Computed values

We ran DFT (PBEsol) on Cu2GeSe3 [Cc] and found that its volume is 21.1 Å3/atom. Experiment gives Cu2GeSe3 (Cc) a volume of 21.48 Å³/atom (293 K, diffraction).
When rhombohedral In7 P6 Sb1 [R3m] is calculated with HSE06 hybrid DFT, the volume is 26.9 Å3/atom.
We ran r2SCAN meta-GGA on monoclinic P2 Ta1 [C2/m] and found that its volume is 15.9 Å3/atom.
When tetragonal Mo1 N1 Nb1 [P4/nmm] (-1% isotropic strain within the (001) plane) is calculated with vdW-DF3-opt2, the volume is 12.2 Å3/atom.
When hexagonal Au1 Hf4 N2 S1 [P6̄m2] is calculated with BLYP, the volume is 15.9 Å3/atom.
We ran PET-MAD-S 1.6+D3(BJ) (machine-learned potential) on TaNO [I41md] (-1.5% biaxial strain in the (001) plane) and found that its volume is 12.8 Å3/atom. When unstrained TaNO (P21/c) is measured, the volume is 10.66 Å³/atom (diffraction).
When L12 Pt₃Pd is calculated with DFT (PBEsol), the volume is 14.9 Å3/atom.
When cubic Ag1 Sr4 [Pm3̄m] is calculated with PET-OMat-S (machine-learned potential), the volume is 49.5 Å3/atom.